Crystal & Space group & System & Method & Remark & Result & experiment \\
\hline
Ni2CoWSi8 & P4mm & - & PET-OMat-S (machine-learned potential) & - & elastic constant C44 97.64 GPa; Poisson's ratio (Hill average) 0.306; longitudinal speed of sound in a polycrystal 6.675 km/s; transverse speed of sound in a polycrystal 3.527 km/s; elastic Debye temperature 490.0 K & - \\
TiCu4S4 & I-42m & - & GGA-PBEsol & - & mean electron effective mass 0.80 m_e & - \\
TaVO4 & R-3m & - & GGA-PBE & - & computed band gap 0.5 eV & - \\
stannous chloride (SnCl2) & - & 2D form & GGA-PBE & - & electron affinity 4.4 eV & - \\
GaAlP2 & Cm & +3% biaxial strain in the (010) plane & GFN1-xTB (tight binding) & - & energy relative to the unstrained cell 16.91 meV/atom; mean in-plane stress, positive in tension 3.994 GPa & - \\
Sn3Hf3N8 & R-3m & at the lattice parameters of Ge3Sn3N8 & GGA-PBE & - & computed band gap 2.4 eV & - \\
Al4PAs2Sb & Pm & - & GGA-PBE & - & volume 24 Å³/atom & - \\
SiGe & P-6m2 & -0.5% biaxial strain in the (10-10) plane & DFT-LDA & without LO-TO splitting & highest zone-center phonon frequency 479 cm-1 & Si0.5Ge0.5 (diamond-type random alloy, Fd-3m): highest zone-centre phonon 490 cm⁻¹ (film, 300 K, Raman scattering) \\
ZrGeSi2O8 & C2/m & P = 6 GPa & r²SCAN & - & hole mass (harmonic mean over directions) 1.483 m_e & - \\
Bi2OTe2 & - & 2D form & GGA-PBEsol & - & ionization energy 5.0 eV & - \\
W4Se5Te3 & Pm & - & HSE06@PBE & - & computed smallest direct gap 1.299 eV & - \\
Zn4GeSi3N8 & P-4 & (110)-plane biaxial strain: +1.6% & DFT-LDA & - & volume 10 Å³/atom & - \\
WVN2 & Imm2 & (010)-plane biaxial strain: +1% & GGA-PBEsol & - & lattice constant a 2.830 Å; lattice constant b 5.448 Å; lattice constant c 4.881 Å; density 11.60 g/cm³; mean distance to the nearest neighbour 2.115 Å; shortest distance from N to its first shell of neighbours 2.113 Å & - \\
MoW2O9 & P4/mmm & - & PBEsol+U & - & computed band gap 0.2 eV & - \\
hexagonal zinc sulfide & - & initialized in the wurtzite phase & Stillinger-Weber (force field) & - & volume 20 Å³/atom & volume 19.81 Å³/atom (diffraction) \\
InAlSc6N8 & P2/m & - & GGA-PBE & - & lattice constant a 5.528 Å; lattice constant b 3.190 Å; lattice constant c 10.48 Å; density 4.784 g/cm³; mean distance to the nearest neighbour 2.215 Å; β of the conventional cell 100.3 ° & - \\
GaIn3N3As & P3m1 & strained +4.5% in shear between [0001] and [11-20] & PET-OMAD-S (machine-learned potential) & - & energy relative to the unstrained cell 3.288 meV/atom; shear stress 1.282 GPa & - \\
Al2ScN3 & P3m1 & (0001)-plane biaxial strain: +1% & AM05 & - & energy relative to the unstrained cell 2.795 meV/atom; mean in-plane stress, positive in tension 3.632 GPa & - \\
SnInAgO4 & Pmc2_1 & - & GGA-PBEsol & - & density 7.406 g/cm³; mean distance to the nearest neighbour 2.129 Å; lattice constant a 3.256 Å; lattice constant b 10.14 Å; lattice constant c 5.507 Å; mean distance from the Ag site to its 5 nearest neighbours 2.397 Å & - \\
Al3CrO6 & R3 & P = 6 GPa & HSE & - & net magnetic moment 0.3 μB/atom & - \\
MoVS3Se & P3m1 & - & WC & - & net magnetic moment 0.1 μB/atom & - \\
K3Mn6O13 & C2/m & - & r²SCAN & - & largest spin moment on one atom 3.160 μB & - \\
Zn2FeLa & P4/mmm & - & WC & not the ground state & mean Fermi velocity 2.411 10⁵ m/s; spin polarisation near the Fermi level -48.03 %; largest spin moment on one atom 2.354 μB & - \\
SnSe & - & sheet & GGA-PBE & - & ionization energy 4.4 eV & - \\
Ge2ZrTiO6 & I4mm & - & GGA-PBE & doubtful: it includes the strain energy of another functional's geometry & formation energy -2.2 eV/atom & - \\
Cd2SeS & P-4m2 & +2% uniaxial strain along [100], other dimensions held & Stillinger-Weber (force field) & without LO-TO splitting & highest zone-center phonon frequency 363 cm-1 & - \\
Cu3TeS3Cl & R3m & -2.4% biaxial strain in the (10-10) plane & GGA-PBE & doubtful & static dielectric constant 14 & - \\
RbKMnF4 & I4mm & - & CHGNet 0.3.0+D3(BJ) (machine-learned potential) & - & lowest optical phonon at the zone centre (negative if imaginary) 69.40 cm⁻¹ & - \\
NbCrN2 & P4/mmm & on the lattice of NbVN2 & revTPSS & - & density of states within about 0.2 eV of the Fermi level 0.432 states/eV per atom; mean Fermi velocity 6.213 10⁵ m/s; spin polarisation near the Fermi level -1.05 %; largest spin moment on one atom 2.352 μB & - \\
Ge2VSbTe5 & P3m1 & +1.6% biaxial strain in the (0001) plane, other dimensions held & DFT-LDA & - & computed band gap 0.0 eV & - \\
Fe2P-type barium chloride & - & - & LAK & - & computed band gap 5.2 eV & - \\
ScBP2 & P-3m1 & +0.75% uniaxial strain along [0001] & PBE+D3(BJ) & - & mean transverse strain -0.147 % & - \\